At the PBE+D3(BJ) level, monoclinic Bi3 Sb1 Te6 (space group Pm) (+3% (001) biaxial strain) (remark: doubtful: the gap is so narrow that the bands may be crossed or inverted) shows a calculated lowest direct bandgap of 0.039 eV.
According to DFT (PBEsol), a sheet of HfZrSeS3O2 (-1% biaxial strain in its plane) (remark: doubtful) has an IP of 5.0 eV.
At the DFT (r2SCAN) level, Al1 N1 shows a cell volume per atom of 10 Å3/atom. Experiment gives it a volume of 10.43 Å³/atom (diffraction).
According to DFT (PBEsol), cubic Be4 S3 Se1 (space group P-43m) has a Poisson's ratio (Hill) of 0.223, an aggregate compressional wave velocity VP of 7.711 km s⁻¹, a transverse elastic wave velocity in the polycrystal of 4.604 km s⁻¹ and a ΘD (elastic) of 617.6 K.
According to DFT (PBEsol), trigonal C4 Ge1 Si5 (space group P3m1) has a DOS within ~0.2 eV of EF of 0.131 states/eV per atom.
According to DFT (PBE), Ga1 P1 has a cell volume per atom of 21 Å3/atom. In experiments on it, the volume is 20.24 Å³/atom (diffraction).
At the rev-vdW-DF2 level, CdI2-type HfSe₂ shows an elastic tensor component C33 of 41.19 GPa, an elastic tensor component C44 of 12.39 GPa and a Poisson's ratio (Hill) of 0.219.
According to DFT (PBEsol), tetragonal N5 Sc4 Y1 (space group I4/m) (-2% (110) biaxial strain) has a strain energy per atom of 13.98 meV per atom and an average in-plane normal stress (+ tensile, − compressive) of -9.815 GPa.
At the SevenNet-l3i5+D3(BJ) (machine-learned potential) level, rhombohedral In2 N8 Sc5 Y1 (space group R3m) (+1.5% uniaxial deformation along [11-20]) shows a cell volume per atom of 12 Å3/atom.
According to MACE-MPA-0+D3(BJ) (machine-learned potential), Ga5ScN6 (space group R3) (remark: without LO-TO splitting) has a highest-frequency Γ mode without LO–TO splitting of 659 cm-1.
According to DFT (r2SCAN), B35 FeGe (FM spin arrangement) (remark: doubtful: it includes the strain energy of another functional's geometry) has an E_form of 0.0 eV per atom.
At the DFT (PBE) level, trigonal Al1 Cu2 Ga1 O4 (space group P-3m1) shows a bulk modulus K of 158 GPa.
According to DFT (PBEsol), orthorhombic Ge1 Si3 Ti4 (space group Pmmm) (-1% (010) biaxial strain) (remark: doubtful) has a strain energy per atom of 2.475 meV per atom.
At the DFT (PBEsol) level, trigonal Fe1 N6 Sc5 (space group P-3m1) shows a mass per unit volume of 4.856 g/cc, a mean nearest-neighbour distance of 2.170 Å, an a of 3.117 Å, a cell length c of 14.82 Å and a mean distance d_avg of the 6 nearest atoms from the Fe site of 2.042 Å.
According to PET-OMat-S (machine-learned potential), rock-salt LaN (space group Fm-3m) has a cell volume per atom of 19 Å3/atom. Measurements on it find a volume of 18.50 Å³/atom (diffraction).
According to DFT (r2SCAN), tetragonal La1 O2 S1 V1 (space group P4/mmm) (remark: doubtful) has a net magnetization of 0.4 μ_B/atom.
At the AM05 level, trigonal Al1 B1 N2 (space group P3m1) (16 GPa) shows a cell volume per atom of 8 Å3/atom.
According to SevenNet-l3i5 (machine-learned potential), Al3As2Sb (space group P3m1) (-1.5% uniaxial strain along [1-100]) has a cell volume per atom of 26 Å3/atom.
At the PBE+U level, monoclinic Bi1 Ni7 O12 (space group Cm) shows an E_form of -1.0 eV per atom.
According to DFT (r2SCAN), rhombohedral Ge5 Se2 Te3 (space group R-3m) has a cell volume per atom of 25 Å3/atom.
At the DFT (PBEsol) level, a two-dimensional crystal of Ge2 S1 Se1 (in-plane strain: +1.5%, biaxial) shows an IP of 4.6 eV.
At the DFT (PBE) level, hexagonal N3 Ta2 Zr1 (space group P-6m2) shows an E_form of -1.0 eV per atom.
According to DFT (PBE), rhombohedral Cu3 Ni3 Sn2 (space group R-3m) has a DOS within ~0.2 eV of EF of 0.436 states/eV per atom.
At the MACE-MPA-0 (machine-learned potential) level, tetragonal Mo1 O6 W1 (space group P4mm) (-1% (001) biaxial strain) shows a strain energy per atom of 3.357 meV per atom and an average in-plane normal stress (+ tensile, − compressive) of -3.675 GPa.
According to DFT (r2SCAN), vacancy-ordered double perovskite Cs₂MoCl₆ (space group Fm-3m) has a net magnetization of 0.2 μ_B/atom.
According to PET-OMAD-S (machine-learned potential), trigonal Cd2 Hg1 S3 (space group P3m1) (-1% (0001) biaxial strain) (remark: without LO-TO splitting) has a highest-frequency Γ mode without LO–TO splitting of 293 cm-1.
According to DFT (LDA), rhombohedral Al1 In1 O4 Zn1 (space group R3m) (+1% (0001) biaxial strain) has a me* of 0.24 m_0.
According to vdW-DF, hexagonal B2 N1 P1 (space group P-6m2) (3 GPa) has a cell volume per atom of 13 Å3/atom.
At the DFT (PBE) level, Ga1 N1 (constrained to the AlN lattice) shows a minimum optical phonon frequency ω_min at the Γ point (imaginary modes negative) of 130.3 cm-1, an average high-frequency dielectric constant of 5.459, a direction-averaged n(0) of 2.336 and a birefringence Δn (ne − no) of 0.019. Measurements on unstrained Ga1 N1 (P63mc) find a refractive index of 2.5 (298 K). Measurements on unstrained Ga1 N1 (hexagonal, P63mc) find an electronic permittivity of 5.35 (298 K).
According to DFT (PBE), monoclinic Ge1 O2 (space group C2/c) has a cell volume per atom of 17 Å3/atom. Experimentally, Ge1 O2 (P42/mnm) has a volume of 9.21 Å³/atom (diffraction).
According to PBE+D3(BJ), Sc2Cl3Br3 (space group R3) has an E_form of -2.1 eV per atom.
According to DFT (r2SCAN), cubic Y1 Zn2 (space group Fd-3m) has a bulk modulus K of 76 GPa.